Calculations on RuCo2NiAl4 (space group P4/mmm) (+1.2% biaxial strain in the (100) plane) with HSE03 yield an average DOS within approximately ±0.2 eV of the Fermi level of 0.234 states/eV per atom, a spin polarisation near the Fermi level of 8.77 % and a largest single-site spin moment (m_max) of 1.290 μ_B.
With PET-OMat-S (machine-learned potential), we obtain for intermetallic GaFe (space group No. 221) a formation energy of 0.0 eV/atom.
Calculations on Ga3AlN3Sb (space group No. 6) with MGGAC yield an average DOS within approximately ±0.2 eV of the Fermi level of 0.155 states/eV per atom.
Calculations on MgPbP2 (magnesium lead phosphide) (space group No. 122) (uniaxial [001] strain of +0.8%) with r²SCAN yield an onset of the high-absorption region (α ≥ 10/μm) of 1.540 eV, a spectral reflectance at 589 nm of 36.09 %, a real part of the complex refractive index at 589 nm of 3.147, an extinction coefficient κ (λ = 589 nm) of 1.581, a real part of the complex refractive index at 193 nm of 1.523 and an extinction coefficient κ (λ = 193 nm) of 2.174.
Calculations on CuZrP2 (space group P4/nmm) (at 1.5 GPa) with r²SCAN yield a V/N of 15 Å³ per atom.
Calculations on LiTaO3 (lithium tantalum oxide) (space group No. 127) with GGA-PBEsol (remark: without LO-TO splitting) yield a highest Γ-point phonon frequency of 898 cm-1.
Calculations on Mn3B4 (manganese boride) (space group No. 71) (-1.6% (100) biaxial strain) with MACE-MPA-0 (machine-learned potential) yield a V/N of 7 Å³ per atom. Experimentally, unstrained Mn3B4 (Immm) has a volume of 8.24 Å³/atom (diffraction).
Calculations on intermetallic Ag3Cu7 (space group No. 12) with PET-MAD-S 1.6 (machine-learned potential) yield a bulk elastic modulus of 119 GPa.
Calculations on C8H12N4 (space group No. 2) with r2SCAN+D3(BJ) yield a mass density of 1.223 g/cm³, an average nearest-neighbour interatomic distance of 1.143 Å, a distance from carbon to the closest atom in its first coordination shell of 1.088 Å and a distance from C to its farthest first-shell neighbor of 1.531 Å.
Calculations on CuCo2CrO4 (space group C2/m) (+2.4% biaxial strain in the (001) plane, other dimensions held) with r²SCAN (remark: doubtful: the run may have ended in a false, metastable or unconverged electronic or spin state) yield a magnetic moment of 1.0 Bohr magnetons per atom.
With r²SCAN, we obtain for W2Si3 (tungsten silicide) (space group No. 12) a mass density of 9.730 g/cm³, an average nearest-neighbour interatomic distance of 2.466 Å, a lattice parameter along the a axis of 12.54 Å, a b lattice parameter of 3.165 Å, a unit-cell edge length c of 8.539 Å and a lattice parameter β (conventional cell) of 114.4 deg.
With SCAN, we obtain for Hf2TiVO8 (hafnium titanium vanadium oxide) (space group No. 25) (P = 3 GPa) an average DOS within approximately ±0.4 eV of the Fermi level of 0.122 states/eV per atom, a spin polarisation near the Fermi level of 99.03 % and a largest single-site spin moment (m_max) of 1.020 μ_B.
Calculations on LuOF (space group No. 166) with HSE yield a calculated minimum direct band gap of 6.957 eV, a GH of 69.76 GPa, a Young's modulus (Voigt–Reuss–Hill average) of 181.3 GPa, a C11 of 253.3 GPa, a C12 of 109.5 GPa and a C13 of 106.8 GPa.
Calculations on Ca3Fe2O5Cl2 (space group No. 139) with MACE-MPA-0 (machine-learned potential) yield a V/N of 15 Å³ per atom.
With LDA, we obtain for MoZrSeTe3 (space group No. 156) (shear strain of +2.25% between the [11-20] and [0001] directions) an average DOS within approximately ±0.4 eV of the Fermi level of 0.358 states/eV per atom.
With rev-vdW-DF2, we obtain for TiRuAl (space group Amm2) (+3% uniaxial strain along [001], other dimensions held) an average DOS within approximately ±0.4 eV of the Fermi level of 1.005 states/eV per atom, an elastic strain energy of 9.714 meV per atom and an applied uniaxial stress (σ > 0 for tension) of 6.852 GPa.
With WC, we obtain for Co3Ni5 (space group Pmm2) a magnetic moment of 1.0 Bohr magnetons per atom.
Calculations on CsMgIrCl6 (cesium magnesium iridium chloride) (space group No. 149) with r²SCAN (remark: without LO-TO splitting) yield a highest Γ-point phonon frequency of 325 cm-1.
Calculations on intermetallic Pt5Zn (space group No. 123) with GGA-PBEsol yield a C33 of 315.9 GPa, a C44 of 79.71 GPa, a ν (Hill average) of 0.377, a longitudinal wave speed cL in a polycrystal of 4.217 km/s, an aggregate shear-wave velocity VS of 1.873 km/s and an elastic-constant Debye temperature TD of 257.0 K.
Calculations on C6H7N3O3 (space group No. 14) (-0.8% (001) biaxial strain) with PET-OMat-S+D3(BJ) (machine-learned potential) yield a V/N of 9 Å³ per atom. Experimentally, unstrained C6H7N3O3 (P21/c) has a volume of 9.46 Å³/atom (173 K, diffraction).
Calculations on intermetallic Hf9Pd11 (space group No. 87) with BEEF-vdW yield an average DOS within approximately ±0.4 eV of the Fermi level of 0.760 states/eV per atom.
With HSE, we obtain for PtTeO (space group P4/nmm) (on the lattice of NiTeO) a calculated VBM–CBM gap of 0.0 eV.
Calculations on CdAl2O4 (cadmium aluminum oxide) (space group No. 11) with HSEsol yield a calculated minimum direct band gap of 4.178 eV.
Calculations on La8Pd2Se2S3O (space group No. 12) (P = 4.5 GPa) with GGA-PBEsol yield a calculated VBM–CBM gap of 0.0 eV.